With DFT-r2SCAN, we obtain for P4 Pt1 Si4 (space group P1) a lattice constant a of 5.107 Å, a lattice constant b of 5.940 Å and a lattice constant c of 6.144 Å. Calculations on C_{N} (4-fold site) in Ba5 F2 N4 Nb1 (space group Amm2) (substitution level 1/16) with DFT-r2SCAN yield a lattice constant a of 7.925 Å, a lattice constant b of 10.37 Å, a lattice constant c of 6.375 Å, a mean distance from the doped site to its nearest neighbour of 2.039 Å and a change in volume per atom of -0.013 %. With DFT-r2SCAN, we obtain for Cu_{W} in trirutile WV2O6 (substitution level 1/4) a lattice constant a of 4.603 Å, a lattice constant c of 8.851 Å, a mean distance from the doped site to its 6 nearest neighbours of 2.078 Å and a change in volume per atom of -0.979 %. Calculations on Cd5 Se6 Zn1 (space group P1) with DFT-r2SCAN yield a lattice constant a of 4.270 Å, a lattice constant b of 6.993 Å and a lattice constant c of 11.36 Å. Calculations on Sr3Pd2Ge4 (space group C2/m) with DFT-r2SCAN yield a lattice constant a of 12.07 Å, a lattice constant b of 4.150 Å, a lattice constant c of 8.923 Å, a density of 5.743 g/cm³, a mean distance to the nearest neighbour of 2.746 Å and a β of the conventional cell of 97.67 °. Calculations on ordered Pb2SnS2.5Se0.5 (space group Pm) with rVV10 yield a lattice constant a of 6.083 Å, a lattice constant b of 4.248 Å and a lattice constant c of 12.74 Å. Calculations on Mo2 Re1 S1 Se5 (space group Cm) with r2SCAN+D3(BJ) yield a lattice constant a of 5.670 Å, a lattice constant b of 9.791 Å, a lattice constant c of 6.688 Å, a density of 7.490 g/cm³, a mean distance to the nearest neighbour of 2.454 Å and a β of the conventional cell of 106.0 °. With DFT-PBEsol, we obtain for Cs_{Ba} in Ba2 P1 (space group Cmce) (substitution level 1/16) a lattice constant a of 4.599 Å, a lattice constant b of 7.912 Å, a lattice constant c of 16.19 Å, a mean distance from the doped site to its 3 nearest neighbours of 3.518 Å and a change in volume per atom of 2.459 %. Calculations on Pt_{Ga} in Ga1 Ge1 Mn1 (space group P4/nmm) (substitution level 1/8) with DFT-PBEsol yield a lattice constant a of 3.850 Å, a lattice constant c of 5.850 Å, a mean distance from the doped site to its 9 nearest neighbours of 2.625 Å and a change in volume per atom of 0.295 %. With DFT-r2SCAN, we obtain for In8PAs6Sb (space group Cm) a lattice constant a of 29.47 Å, a lattice constant b of 4.329 Å and a lattice constant c of 7.513 Å. Calculations on vanadium on the Mo site (site 1 of 2) in tetragonal gadolinium molybdate (substitution level 1/6) with DFT-PBEsol yield a lattice constant a of 7.393 Å, a lattice constant c of 10.62 Å, a mean distance from the doped site to its 4 nearest neighbours of 1.704 Å and a change in volume per atom of -0.638 %. With DFT-r2SCAN, we obtain for Au9 Mg2 Zn1 (space group P4/mmm) a lattice constant a of 4.079 Å and a lattice constant c of 12.32 Å. Calculations on In_{Cd} (site 2 of 2) in Al1 Bi1 Cd2 O6 (space group R3) (substitution level 1/8) with DFT-r2SCAN yield a lattice constant a of 5.383 Å, a lattice constant c of 14.86 Å, a mean distance from the doped site to its 6 nearest neighbours of 2.223 Å and a change in volume per atom of 0.060 %. With DFT-PBEsol, we obtain for Mn_{Co} (site 3 of 3) in Al6 Co5 Cu1 (space group Cmmm) (10% Mn doping) a lattice constant a of 4.023 Å, a lattice constant b of 12.07 Å, a lattice constant c of 5.715 Å, a mean distance from the doped site to its 8 nearest neighbours of 2.469 Å and a change in volume per atom of 0.377 %. Calculations on monoclinic zirconium(IV) oxide with DFT-HSE06 yield a lattice constant a of 5.150 Å, a lattice constant b of 5.198 Å and a lattice constant c of 5.323 Å. In the lab, it shows a = 5.145, b = 5.208 Å (monoclinic (baddeleyite), on the paper's own axes). Calculations on Ba1 Ga2 Ir1 Pt1 (space group P4/nmm) with DFT-r2SCAN yield a lattice constant a of 4.414 Å and a lattice constant c of 10.54 Å. Calculations on a (110) film of YAg2In (about 10 Å thick) with DFT-PBEsol yield a lattice constant a of 4.865 Å, a lattice constant b of 6.880 Å, a mean distance to the nearest neighbour of 2.946 Å and a height between the outermost atoms of 7.413 Å. Calculations on As4 Ba3 Mg2 (space group C2/m) with DFT-r2SCAN yield a lattice constant a of 17.21 Å, a lattice constant b of 4.588 Å and a lattice constant c of 7.330 Å. Calculations on Pb2STe (space group R3m) with DFT-r2SCAN yield a lattice constant a of 4.312 Å and a lattice constant c of 23.93 Å. With DFT-r2SCAN, we obtain for Pb3 S4 Se2 Sn3 (space group P-1) a lattice constant a of 4.216 Å, a lattice constant b of 8.441 Å and a lattice constant c of 9.436 Å. With DFT-r2SCAN, we obtain for Pd_{Au} in Au1 Co1 Sn6 (space group R-3) (substitution level 1/4) a lattice constant a of 6.370 Å, a lattice constant c of 16.27 Å, a mean distance from the doped site to its 6 nearest neighbours of 2.732 Å and a change in volume per atom of -0.541 %. Calculations on N_{O} in Cu3 F4 H2 O2 (space group P2_1/c) (substitution level 1/8) with DFT-r2SCAN (remark: not the ground state) yield a lattice constant a of 5.488 Å, a lattice constant b of 4.810 Å, a lattice constant c of 9.812 Å, a mean distance from the doped site to its nearest neighbour of 1.025 Å and a change in volume per atom of -0.238 %. With DFT-r2SCAN, we obtain for Ba4ScPb3O12 (space group Im-3m) a lattice constant a of 8.529 Å. With DFT-r2SCAN, we obtain for Au1 Sb4 Sn5 (space group I4/mmm) a lattice constant a of 4.286 Å and a lattice constant c of 30.16 Å.